Computed values

According to GGA-PBEsol, ZnHg<sub>2</sub>Cd<sub>2</sub>Se<sub>5</sub> [No. 8] (+1.5% biaxial (001) strain at constant perpendicular cell length) (remark: without LO-TO splitting) has a highest zone-center phonon of 197 cm⁻¹.
At the r²SCAN level, In<sub>6</sub>PN<sub>4</sub>Sb [No. 156] (remark: without LO-TO splitting) shows a highest zone-center phonon of 561 cm⁻¹.
At the GGA-PBEsol level, Cr<sub>3</sub>Sr<sub>2</sub>As<sub>2</sub>O<sub>2</sub> [No. 119] ((001) in-plane biaxial strain of -2%) (remark: without LO-TO splitting) shows a highest zone-center phonon of 573 cm⁻¹.
According to GGA-PBEsol, CdLiNaSiS<sub>2</sub>Se<sub>2</sub> [No. 1] (remark: without LO-TO splitting) has a highest zone-center phonon of 515 cm⁻¹.
At the GGA-PBEsol level, InRhTi<sub>4</sub> [No. 123] (remark: without LO-TO splitting) shows a highest zone-center phonon of 314 cm⁻¹.
At the PET-OMat-S (machine-learned potential) level, SnNiSb [No. 216] (remark: without LO-TO splitting) shows a highest zone-center phonon of 134 cm⁻¹.
According to r²SCAN, MoLiCl<sub>6</sub> [No. 148] (remark: without LO-TO splitting) has a highest zone-center phonon of 361 cm⁻¹.
At the HSE level, 2H-Ag ((11-20) in-plane biaxial strain of -2%) (remark: without LO-TO splitting) shows a highest zone-center phonon of 175 cm⁻¹.
According to SG4, hexagonal TiZnO<sub>3</sub> (+2.4% biaxial (0001) strain at constant perpendicular cell length) (remark: without LO-TO splitting) has a highest zone-center phonon of 650 cm⁻¹.
According to GGA-PBEsol, Sn<sub>3</sub>SiGe<sub>4</sub> [No. 8] (at a pressure of 1.5 GPa) (remark: without LO-TO splitting) has a highest zone-center phonon of 341 cm⁻¹.
At the r²SCAN level, GeSi<sub>3</sub> [No. 122] (+3% [100] uniaxial strain, lateral dimensions fixed) (remark: without LO-TO splitting) shows a highest zone-center phonon of 483 cm⁻¹. When Si0.75Ge0.25 (diamond-type random alloy, Fd-3m) is measured, the highest zone-centre phonon is 502 cm⁻¹ (film, 300 K, Raman scattering).
According to HSE, MgTa<sub>3</sub> [No. 123] (remark: without LO-TO splitting) has a highest zone-center phonon of 279 cm⁻¹.
According to HSE, AuKRbAs [No. 11] (remark: without LO-TO splitting) has a highest zone-center phonon of 208 cm⁻¹.
At the r²SCAN level, Tl2Ga2AlSb5 [R3m] (remark: without LO-TO splitting) shows a highest zone-center phonon of 309 cm⁻¹.
At the GGA-PBEsol level, Cd2Hg3SSe4 [R3m] (remark: without LO-TO splitting) shows a highest zone-center phonon of 251 cm⁻¹.
According to HSE, Si2SnGe [Cc] (remark: without LO-TO splitting) has a highest zone-center phonon of 493 cm⁻¹.
According to GGA-PBEsol, KSbS2 [C2/c] (+1.5% uniaxial strain along [010]) (remark: without LO-TO splitting) has a highest zone-center phonon of 322 cm⁻¹.
According to MACE-MPA-0 (machine-learned potential), Zr3Si3N8 [R-3m] (remark: without LO-TO splitting) has a highest zone-center phonon of 686 cm⁻¹.
At the GGA-PBEsol level, Na3LuBr6 [R3] (remark: without LO-TO splitting) shows a highest zone-center phonon of 171 cm⁻¹.
At the GGA-PBEsol level, CrGeS<sub>2</sub> [No. 166] (remark: not the ground state; without LO-TO splitting) shows a highest zone-center phonon of 345 cm⁻¹.
At the SevenNet-0 (machine-learned potential) level, Zn<sub>5</sub>Pd [No. 189] (remark: doubtful: it relaxed to a cell whose proportions differ from the given one's by over 8%; without LO-TO splitting) shows a highest zone-center phonon of 167 cm⁻¹.
At the PET-OMat-S (machine-learned potential) level, K2CaSnS4 [P2/m] (remark: without LO-TO splitting) shows a highest zone-center phonon of 271 cm⁻¹.
According to GGA-PBEsol, CuKC<sub>2</sub> [No. 131] (remark: without LO-TO splitting) has a highest zone-center phonon of 1972 cm⁻¹. Experiment gives it a highest zone-centre phonon of 1959 cm⁻¹ (powder, Raman).
At the GGA-PBEsol level, InGa2AlSb4 [I-4] (+3% uniaxial strain along [110]) (remark: without LO-TO splitting) shows a highest zone-center phonon of 294 cm⁻¹.